Calculated properties

Formula  Space group  experiment  Functional  Formation energy [eV per atom]
TlAlHf2O7  Cmcm  -  r2SCAN+rVV10  -2.98
Si6O11S2  C2  -  r²SCAN  -2.64
PdAs2  Pa-3  -  r²SCAN  -0.34
yttrium oxyorthosilicate  P21/c  Y2SiO5 (C2/c): formation enthalpy -2868 kJ/mol (high-temperature drop solution calorimetry)  HSE  -3.50
Gd2CuO4  I4/mmm  -  r2SCAN+U+rVV10  -2.96
Nb4ZnIn2C2  R3m  -  r²SCAN  -0.38
HfVO3  R-3  -  HSE  -3.11
Hf2N2Te  Immm  -  r²SCAN  -1.62
Zn4Po3Se  I-42m  -  r²SCAN  -0.43
Zr6In4C3H2  R3m  -  r²SCAN  -0.74
LiSrYMg3N4  Pc  -  r²SCAN  -1.00
CsGe6Nb24Te24  P-62m  -  r2SCAN+rVV10  -0.61
Sr3Te2Br2  R-3m  -  r2SCAN+rVV10  -2.18
Zr2SiN4  Fd-3m  -  r²SCAN  -1.32
Lu2MgAl4HfO12  Pm  -  HSE  -3.30
Mo3OS5  Cmc21  -  r²SCAN  -1.12
Mo2AlGe2  P4/mbm  -  r²SCAN  0.08
Cr5Se8  C2/m  -  r²SCAN  -0.79
AuAsS2  R-3  -  r2SCAN+rVV10  -0.02
Ba2ZnS3  Pnma  -  r²SCAN  -1.96
yttrium metaborate  P-1  -  r2SCAN+rVV10  -2.93
FeCo4Al  C2/m  -  r²SCAN  -0.20
β-elemental tantalum  P42/mnm  -  r²SCAN  -0.01
Ge3Sb4O12  I-43d  -  r²SCAN  -1.59